Compound	Space group	Case	Method	Remark	Result	experimental value
A15 Fe	Pm-3n, no. 223	-	BEEF-vdW	-	calculated VBM–CBM gap 0.00 eV	Fe (Im-3m): band gap 0 eV (a metal, no gap)
NaMgAsO4	I-4	Mo substituting for As, 1 in 5	r2SCAN meta-GGA	-	length of lattice vector a 5.230 angstrom; lattice parameter c 7.892 angstrom; average distance from the dopant site to its 4 nearest neighbors 1.833 angstrom; volume change per atom 1.996 %	-
(110) Sr4Mg3Ag surface	P4/mmm, no. 123	14.3 Å slab	HISS	-	calculated VBM–CBM gap 0.00 eV	-
Mg3Ag2Ga4Al2	P-3m1	-	r2SCAN meta-GGA	-	length of lattice vector a 4.378 angstrom; lattice parameter c 12.43 angstrom; volumetric mass density 5.000 g/cm^3; average nearest-neighbor distance ⟨d_NN⟩ 2.659 angstrom; minimum atomic pair distance r_min 2.571 angstrom	-
Cd2HgS2Te	I-4m2, no. 119	-	HSE06 hybrid DFT	-	mean atomic volume 28.7 A^3/atom	-
GaAl2PSb2	Imm2	(100) surface, 8.4 Å film	DFT (PBEsol)	-	ionization potential 5.08 eV	-
Ba3Mg4La	P4/mmm, no. 123	Zr_La defect, on 1 of 4 sublattice sites	DFT (PBEsol)	-	substitutional energy 0.85 eV	-
SnZrNb2S8	P3m1, no. 156	Pb_Sn defect, on 1 of 4 sublattice sites	r²SCAN+rVV10+SOC	doubtful: it includes the strain energy of another functional's geometry	substitutional energy 1.70 eV	-
Zr3MoVRuSi3	Pm	-	r2SCAN meta-GGA	-	volumetric mass density 6.797 g/cm^3; average nearest-neighbor distance ⟨d_NN⟩ 2.599 angstrom; length of lattice vector a 6.928 angstrom; unit-cell edge length b 3.532 angstrom; lattice parameter c 6.956 angstrom; angle between the a and c axes of the conventional cell 119.6 deg	-
Ti9ScAl26	I4/mmm, no. 139	-	r2SCAN meta-GGA	-	electronic density of states near the Fermi level (within about 0.4 eV) 0.473 states/eV per atom	-
(11-20) CaLaPd2As2 surface	P-3m1, no. 164	4.3 Å slab	HSE06 hybrid DFT	-	electron work function 4.12 eV	-
TiSiC2	R3m, no. 160	-	DFT (PBEsol)	doubtful	static dielectric constant κ 21.0	-
(11-20) ordered Mg0.2Hg0.6Zn0.2Te surface	R3m, no. 160	4.5 Å slab	MACE-MPA-0+D3(BJ) (machine-learned potential)	-	surface formation energy 0.29 J/m^2	-
Ti5Ge3	P6_3/mcm, no. 193	Rh_Ti defect (15-fold site), on 1 of 20 sublattice sites	HSEsol	-	electronic density of states near the Fermi level (within about 0.4 eV) 0.469 states/eV per atom	-
YSc5InN7	R3m, no. 160	-	DD-PBE0	-	calculated widest gap in the density of states around E_F 0.998 eV; calculated highest occupied to lowest unoccupied eigenvalue gap 0.998 eV	-
Ta2Nb2C5	Cm	-	PET-OMat-S (machine-learned potential)	-	G_Hill 155.6 GPa; Hill Young's modulus E_H 384.3 GPa; ω_max(Γ) of the simulation cell 676.3 cm^-1; enthalpy of mixing ΔH_mix from the I4/m end members Ta4C5 and Nb4C5 1.166 meV per atom; VRH Poisson's ratio 0.235; polycrystalline longitudinal sound velocity 6.990 km s⁻¹	-
tetradymite-type Sb2SeTe2	R-3m, no. 166	Ge_Te defect, on 1 of 14 sublattice sites	r²SCAN+D3(BJ)	-	length of lattice vector a 4.174 angstrom; lattice parameter c 30.26 angstrom; average distance from the dopant site to its 3 nearest neighbors 2.740 angstrom; volume change per atom -2.129 %	-
(110) Sr2OTe surface	Cmcm, no. 63	16.2 Å slab	HSE06 hybrid DFT	-	calculated direct band gap 2.424 eV	-
TiIrSi	P31m, no. 157	V_Si^× defect (next to 6 Ir and 3 Ti), supercell size: 27 atoms, reference: pure elements	HSE06 hybrid DFT	doubtful: it includes the strain energy of another functional's geometry	E_f 2.95 eV	-
CaMgCu	P31m, no. 157	V_Cu^× defect (next to 6 Ca and 3 Mg), supercell of 27 atoms	r2SCAN meta-GGA	-	average outward displacement of the defect's nearest neighbors 0.048 angstrom; maximum change in position of a host atom 0.138 angstrom	-
W2Ir9Pd	P4/mmm	Ni substituting for Pd, 1 in 4	r2SCAN meta-GGA	-	electronic density of states near the Fermi level (within about 0.4 eV) 0.640 states/eV per atom	-
(101) Nb2Si surface	I4/mcm, no. 140	3.9 Å slab	HSE12s	-	calculated VBM–CBM gap 0.00 eV	-
(100) Cs2TeCl4Br2 surface	I4/mmm, no. 139	15.1 Å slab	r2SCAN meta-GGA	-	electron affinity χ 3.89 eV	-
(110) AgCu5Zn4 surface	P4/mmm, no. 123	8.3 Å slab	r2SCAN meta-GGA	doubtful: the cells may differ in a second way, such as a distortion that only some of them made, so their differences needn't come from the stated change	surface formation energy 1.26 J/m^2	-